Calculated properties

crystal  space group  case  method  remark  result  experiment
wurtzite CdS  P63mc  (10-10) facet, film thickness 7.3 Å  r2SCAN  -  calculated bandgap energy 1.99 eV  bulk CdS (P63mc): band gap = 2.42 eV (bulk)
β-NNb2  -  (10-10) facet, film thickness 9.1 Å  revPBE  -  E_vac − E_F 3.19 eV  -
half-Heusler BiLiMg  F-43m  V_Mg[0] center, 24 atoms per supercell  mBJ  doubtful  cell spin magnetic moment 0.216 μ_B; maximum atom-resolved spin moment 0.031 μ_B  -
CuI2O2Sr2  I4/mmm  2D sheet, thickness 1 layer  PBE+D3(BJ)  doubtful  average DOS within approximately ±0.2 eV of the Fermi level 0.141 states/eV per atom  -
HfVO4  -  (110) film, about 7 Å thick ({100} on the underlying tetragonal axes), with Se for the outermost O  HSE06  -  calculated bandgap energy 0.00 eV  -
ordered Mg0.5Zn0.5O  P-4m2  -  PBEsol  -  a-axis length 3.251 Å; cell parameter along the c axis 4.482 Å  -
WGeSi  I4mm  -  r2SCAN  -  average DOS within approximately ±0.4 eV of the Fermi level 0.150 states/eV per atom  -
ordered Mg0.5Zn0.5Te  R3m  (11-20) facet, film thickness 6.6 Å  PET-OMat-S (machine-learned potential)  -  surface formation energy 0.28 J m⁻²  -
ordered Mg0.375Zn0.125Cd0.5S  Pm  -  PBE  doubtful: it includes the strain energy of another functional's geometry  ΔH_f -0.92 eV atom⁻¹  -
MoS3Se3W2  Cm  2D sheet, number of layers: 2  LDA  doubtful  E_vac − E_VBM 5.05 eV  -
Al2NbRu3  P-3m1  -  PBE  -  C33 357.3 GPa; C44 104.3 GPa  -
CoWP  Pnma  -  PET-OMAD-S (machine-learned potential)  -  volume 11.9 Å³ per atom  -
CuPt  -  (11-20)-oriented slab, thickness ≈ 10 Å, indexed as {110} in the underlying cubic cell  PBE  doubtful  average DOS within approximately ±0.2 eV of the Fermi level 0.592 states/eV per atom  -
Ga7As3PSb3  P1  -  PBE  doubtful: the gap is so narrow that the bands may be crossed or inverted  calculated bandgap energy 0.05 eV  -
TaPtS4  -  sheet  PBEsol  doubtful: it includes the strain energy of another functional's geometry  ΔE_mix vs. isostructural 2D TaS2 and 2D PtS2 141.2 meV/atom  -
LaAuO2  R-3m  (11-20) surface, 5.8 Å film  HSE03  -  calculated bandgap energy 2.86 eV  -
ordered W0.5Mo0.5Si2  Imma  (110) facet, film thickness 5.9 Å  r2SCAN+SOC  -  E_vac − E_F 4.93 eV  -
ordered Hf0.5Zr0.5C  P4/mmm  (110) facet, film thickness 9.2 Å  rev-vdW-DF2  -  average DOS within approximately ±0.2 eV of the Fermi level 0.174 states/eV per atom  -
O7Tl4V2  P-3m1  -  HSE03  -  calculated bandgap energy 3.24 eV  -
AsKMg  P4/nmm  (100) facet, film thickness 11.4 Å  PBE  -  E_vac − E_VBM 3.63 eV  -
Ir2Si2Zn  P-3m1  Ge_Si center, Ge doping level: 25%  PBE  -  a-axis length 4.100 Å; cell parameter along the c axis 5.279 Å; avg. dopant–NN distance (4 neighbors) 2.491 Å; per-atom volume change ΔV/V_0 0.866 %  -
FeIn2MnO6  P-6m2  -  PBE  -  spin polarisation in the vicinity of the Fermi level -9.84 %; maximum atom-resolved spin moment 3.942 μ_B  -
thortveitite-type Mn2O7V2  -  -  LDA+U  not the ground state  volume 12.2 Å³ per atom  volume = 12.85 Å³/atom (diffraction)
ordered W0.5Mo0.5O3  P4mm  Ta_Mo center, 1 in every 4 substituted  PBEsol  -  calculated max. energy gap near E_F 0.516 eV; calculated gap between the highest occupied and lowest unoccupied levels 0.000 eV  -